Computed values

When WSnO$_{4}$ (Cmmm) is calculated with r2SCAN meta-GGA, the cell volume per atom is 11.8 Å^3/atom. As measured, WSnO4 (Pnna) has a volume of 13.65 Å³/atom (diffraction).
When CoPtGeSi (Pmc2$_{1}$) is calculated with DFT-LDA, the computed band gap E$_{g}$ is 0.00 eV.
We ran rSCAN on SrZnAg (P-6m2) (remark: doubtful: it includes the strain energy of another functional's geometry) and found that its ΔE$_{f}$ is -0.26 eV atom⁻¹.
When Ca$_{2}$PbBr$_{6}$ (C2/m) is calculated with HSE06+D3(BJ), the computed band gap E$_{g}$ is 4.24 eV.
We ran r2SCAN meta-GGA on La$_{4}$CoIr$_{3}$Ge$_{4}$ (I$\bar{4}$2m) and found that its magnetic moment is 0.08 μB per atom.
When Ga3AlN4 (P3m1) (+2.4% biaxial strain in the (0001) plane) is calculated with r2SCAN meta-GGA, the total energy per atom referenced to zero strain is 17.33 meV per atom and the average in-plane stress (tensile positive) is 10.12 GPa.
When YIrNiP$_{2}$ (I$\bar{4}$m2) is calculated with GGA-PBEsol, the bulk modulus K is 172 GPa.
When Zr2TiS6 (C2/m) is calculated with DFT-LDA, the ΔE$_{f}$ is -1.79 eV atom⁻¹.
We ran PET-OMat-S (machine-learned potential) on LiCuInGaTe$_{4}$ (I$\bar{4}$) and found that its bulk modulus K is 34 GPa.
We ran evGW@r2SCAN on MgCd$_{3}$Te$_{3}$S (Cm) and found that its computed band gap E$_{g}$ is 2.28 eV.
When CuC$_{2}$NH$_{2}$Br (P$\bar{1}$) (ε$_{biax}$ = +2.4% in the (010) plane, all other strains zero) is calculated with HSE06+D3(BJ) (remark: without LO-TO splitting), the highest Γ-point phonon frequency is 3222 1/cm.
We ran r2SCAN meta-GGA on YCo$_{2}$B$_{2}$ (I4/mmm) and found that its ρ$_{0}$ × λ (∥ c) is 10.06 10⁻¹⁶ Ω m².
When ZnMoN$_{2}$ (P6$_{3}$/mmc) (biaxially strained by -0.5% in the (0001) plane) is calculated with HSE12, the computed smallest valence-to-conduction band gap at the same k-point is 2.662 eV.
When Ba$_{2}$TiSnS$_{6}$ (R$\bar{3}$) is calculated with HSE06 hybrid DFT, the cell volume per atom is 23.6 Å^3/atom.
When RbNaMg$_{2}$P$_{2}$ (P4mm) is calculated with r2SCAN meta-GGA, the lattice thermal conductivity (κ$_{xx}$ + κ$_{yy}$ + κ$_{zz}$)/3 at 300 K is 1.804 W/(m·K), the 300 K lattice thermal conductivity (LTC) transverse to the c axis is 2.353 W/(m·K), the c-axis component of the lattice thermal conductivity tensor at 300 K is 0.705 W/(m·K) and the κ$_{l}$,avg (300 K, no isotope scattering) is 1.820 W/(m·K).
When PtGaF$_{6}$ (C2/m) is calculated with r2SCAN+rVV10 (remark: doubtful: two programs disagree under rVV10), the unit cell dimension b is 8.180 Å.